1. Pt2Si (I4/mmm), -1.2% biaxial strain in the (100) plane: DFT-r2SCAN cell length c 5.893 angstrom, calculated density 15.14 g/cm3, average nearest-neighbor distance 2.447 angstrom, shortest Si–neighbor distance in the first coordination shell 2.447 angstrom, largest Si–ligand distance in the first coordination shell 2.479 angstrom, (100) out-of-plane strain 1.424 %; vs observed: unstrained Pt2Si (ZrH2 type, I4/mmm): a = 3.93, c = 5.92 Å; unstrained Pt2Si (α, ZrH2 type, I4/mmm): density = 15.196 g/cm³ (at 34 at.% Si, X-ray density)
2. Zr2Ag3 (P4/nmm), under biaxial strain of +2% in the (100) plane: DFT-r2SCAN cell length c 15.95 angstrom, calculated density 8.625 g/cm3, average nearest-neighbor distance 2.900 angstrom, shortest Ag–neighbor distance in the first coordination shell 2.852 angstrom, largest Ag–ligand distance in the first coordination shell 3.585 angstrom, (100) out-of-plane strain -3.047 %
3. Hf4Ta4Se3S (I4mm): r²SCAN+D3(BJ) (remark: doubtful: two programs disagree under rVV10) cell length c 19.18 angstrom
4. GaGeO3 (P-31m), ε_[11-20] = -2.4%, uniaxial: DFT-r2SCAN cell length c 5.882 angstrom, calculated density 5.136 g/cm3, average nearest-neighbor distance 1.812 angstrom, shortest O–neighbor distance in the first coordination shell 1.777 angstrom, largest O–ligand distance in the first coordination shell 1.980 angstrom, mean strain normal to the load axis 0.723 %
5. cinnabar (HgS) (P3221): r²SCAN+D3(BJ) cell length c 9.556 angstrom, calculated density 8.000 g/cm3, average nearest-neighbor distance 2.388 angstrom, shortest S–neighbor distance in the first coordination shell 2.388 angstrom, largest S–ligand distance in the first coordination shell 2.388 angstrom; vs observed: a = 4.149, c = 9.495 Å (cinnabar, 298 K, X-ray diffraction), density = 8.1 g/cm³ (cinnabar)
6. Pb3Sn2S4Se (R3m), under biaxial strain of -0.8% in the (0001) plane: DFT-r2SCAN (remark: doubtful: the cell's symmetry or starting geometry may have kept it from a lower structure) cell length c 52.03 angstrom
7. MgCdPd3Si (R3m), ε_[1-100] = -0.8%, uniaxial: DFT-r2SCAN cell length c 11.26 angstrom, calculated density 8.314 g/cm3, average nearest-neighbor distance 2.565 angstrom, shortest Si–neighbor distance in the first coordination shell 2.447 angstrom, largest Si–ligand distance in the first coordination shell 2.452 angstrom, mean strain normal to the load axis 0.241 %
8. kotulskite (PdTe), ε_[1-100] = -1.2%, uniaxial: DFT-r2SCAN cell length c 5.750 angstrom, calculated density 8.955 g/cm3, average nearest-neighbor distance 2.790 angstrom, shortest Pd–neighbor distance in the first coordination shell 2.790 angstrom, largest Pd–ligand distance in the first coordination shell 2.875 angstrom, mean strain normal to the load axis 0.512 %; vs observed: unstrained PdTe (NiAs-type hexagonal, P63/mmc): a = 4.152, c = 5.671 Å (powder X-ray diffraction); unstrained PdTe (kotulskite, nickeline type, P63/mmc): density = 9.18 g/cm³